DFT results

DFT-r2SCAN gives GaAl2N3 [Imm2] (at 5 GPa) (remark: without LO-TO splitting) a highest-frequency Γ mode without LO–TO splitting of 753 1/cm.
rMS-RPBEl predicts that Cd₂HgZnTe₄ [P3m1, No. 156] has an electron effective mass of 0.04 m_e.
DFT-HSE06 gives Heusler Co₂MnGa [Fm-3m, No. 225] ((111) biaxial strain, ε_∥ = +2%, ε_⊥ = 0) a theoretical energy band gap of 0.0 eV. As measured, unstrained Co2MnGa (Fm-3m) has a band gap of 0 eV (a metal, no gap).
DFT-r2SCAN gives Sc3Pd2Ga [P4/mmm] a direction-averaged ω_p of 4.544 eV, an in-plane Drude plasma frequency of 5.078 eV, an ω_p ∥ c of 3.221 eV, a product of resistivity and electron mean free path, averaged over directions of 12.85 10⁻¹⁶ Ω m², a ρλ perpendicular to the c-axis of 10.47 10⁻¹⁶ Ω m² and a product of resistivity and electron mean free path along the c direction of 23.56 10⁻¹⁶ Ω m².
GAM gives YRhH6 [R-3m] a mean atomic volume of 9 Å3/atom.
PBEsol+DMFT gives ZrMoN2 [P-6] a max. long-lived d moment (PM state) of 0.075 μ_B, an instantaneous d-shell moment (maximum over sites) of 1.741 μ_B and a m*/m_band of 1.103.
DFT-HSE06 predicts that CeIrCoO₆ [P312, No. 149] has a formation enthalpy of -1.8 eV per atom.
DFT-PBEsol predicts that B-V₂O₅ [C2/c, No. 15] (biaxial ε_∥ = +4.5%, (010) plane) has a mean atomic volume of 11 Å3/atom. As measured, unstrained V2O5 (Pmmn) has a volume of 12.65 Å³/atom (diffraction).
DFT-PBEsol predicts that VCoGe [F-43m, No. 216] (remark: doubtful) has an ε(0) of 43.
HISS gives Ag₂CdSnSeS₃ [Pm, No. 6] (remark: doubtful: this method may have relaxed the cell to another structure than the given one) an alloy formation enthalpy from the Pm parent compounds Ag₂CdSnS₄ and Ag₂CdSnSe₄ of 10.94 meV atom⁻¹.
DFT-PBEsol predicts that Mg4Mn4Si3Ge [I4mm] (+1.5% uniaxial strain along [110]) (remark: not the ground state) has a total magnetic moment per atom of 0.6 Bohr magnetons per atom.
MACE-MPA-0 (machine-learned potential) predicts that CaPtCN [P4/nmm] (remark: without LO-TO splitting) has a highest-frequency Γ mode without LO–TO splitting of 1456 1/cm.